Simulation summary

Within PET-OMat-S (machine-learned potential), ordered Zr0.5Ti0.25Hf0.25N (P3m1) is found to have a B0 of 234 GPa.
FeTa2V3 (R-3m) was studied in GGA-PBEsol, where its B0 equals 231 GPa.
HfMnRuTi (P4mm) was studied in PET-OMat-S (machine-learned potential), where its B0 equals 177 GPa.
Zr3RhCu2Al3 (P-62m) was studied in HSE, where its B0 equals 136 GPa.
AgAs2AuBa2 (P-6m2) was studied in GGA-PBEsol, where its B0 equals 56 GPa.
Within GGA-PBEsol, Ag2CdS2Se2Si (Fmm2) is found to have a B0 of 63 GPa.
Within GGA-PBEsol, CoMgMn3O8 (P63mc) (remark: not the ground state) is found to have a B0 of 164 GPa.
TaPtCu4 (F-43m) was studied in PET-OMat-S (machine-learned potential), where its B0 equals 182 GPa.
Within rVV10, As5P6Sb (P31m) is found to have a B0 of 28 GPa.
Within PET-OMAD-S (machine-learned potential), TaP2 (tantalum diphosphide) (P-1) is found to have a B0 of 161 GPa.
Al3LaPd2 (P6/mmm) was studied in GGA-PBEsol, where its B0 equals 115 GPa.
CuRhRuTa (Pmmm) was studied in MACE-MPA-0 (machine-learned potential), where its B0 equals 266 GPa.
Within PET-OMat-S (machine-learned potential), Ti4InSiN2 (P-6m2) is found to have a B0 of 151 GPa.
CoFe2NiPt2 (P4mm) was studied in EAM (force field), where its B0 equals 187 GPa.
GaPdY2 (P4/mmm) was studied in MACE-MPA-0 (machine-learned potential), where its B0 equals 78 GPa.
Within rVV10, WHfS3Se (P3m1) is found to have a B0 of 43 GPa.
Within PET-OMAD-S (machine-learned potential), marcasite-type FeSe2 (Pnnm) is found to have a B0 of 127 GPa. When it is measured, the bulk modulus is 121.6 GPa (marcasite-type orthorhombic, single crystal, 300 K, single-crystal X-ray microdiffraction in diamond anvil cell).
Within vdW-DF2, AgAl2LiS4 (I-42m) is found to have a B0 of 52 GPa.
HfTiMoPt (I4/mmm) was studied in GGA-PBEsol, where its B0 equals 192 GPa.
CsBaBr3 (Pnma) was studied in HISS, where its B0 equals 14 GPa.
Within GGA-PBEsol, Sc4FeRu3 (Im-3m) is found to have a B0 of 139 GPa.
Within MACE-MPA-0+D3(BJ) (machine-learned potential), HfZr3S3Se5 (P3m1) is found to have a B0 of 38 GPa.
Within PET-OMat-S+D3(BJ) (machine-learned potential), CdSSeSr (R3m) is found to have a B0 of 58 GPa.
Within MACE-MPA-0 (machine-learned potential), ordered PbSi0.25Ge0.75 (R3m) is found to have a B0 of 33 GPa.
Within HISS, ordered BeSn0.5Si0.5As2 (I-4) is found to have a B0 of 81 GPa.
TlAuI2 (C2/m) was studied in GGA-PBEsol, where its B0 equals 10 GPa.
Within GGA-PBEsol, NaLi3H4 (Pm-3m) is found to have a B0 of 33 GPa.
ordered Na0.25Li0.75Cl0.75Br0.25 (Pm-3m) was studied in MACE-MPA-0+D3(BJ) (machine-learned potential), where its B0 equals 37 GPa.
KS2SeSn (P1) was studied in GGA-PBEsol, where its B0 equals 18 GPa.
Within PET-OMat-S (machine-learned potential), CaCu2Al (P63/mmc) is found to have a B0 of 51 GPa.
Within GFN1-xTB (tight binding), In5N6Sc (P31m) is found to have a B0 of 80 GPa.
Within GGA-PBEsol, AgMgSr4 (P4/mmm) is found to have a B0 of 19 GPa.